First-principles data

formula  space group  system  experiment  functional  calculated Eg [eV]
ZnGa2Se4  Fd-3m  -4.5% uniaxial strain along [110], other dimensions held  unstrained ZnGa2Se4 (phase not stated): band gap 2.2 eV (298 K, approximate)  r²SCAN0  1.99
Bi2AsTe  No. 166  -  -  HSE06  0.00
CsGeSbI6  P-31m  -  -  evGW0@r²SCAN  1.43
Mn5CuGe2  No. 38  ε = -3% along [010], all other strain components zero  -  r²SCAN  0.00
ordered InP0.6Sb0.4  No. 44  +4.5% (001) biaxial strain, out-of-plane dimension fixed  -  HSE06  0.00
GaAlSTeSe  No. 1  P1 chemical order, 71% hetero-pairs  -  M06  3.54
SnO2  Pbca  -  SnO2 (P42/mnm): band gap 3.6 eV (300 K, optical)  DD-r²SCANH  3.97
BaSrMnZn2As2O2  I4mm  -  -  PBEsol+DMFT  0.68
In5AlP4As2  P3m1  -  -  HSE06  1.03
Ag2SnSSe2  No. 36  -  -  HSE06  0.84
Ta3W3Mo2  No. 71  -  -  WC  0.00
ordered GaP0.25As0.75  No. 38  -  GaP0.25As0.75 (alloy, F-43m): band gap 1.72 eV (film, photoluminescence)  HSE06  1.42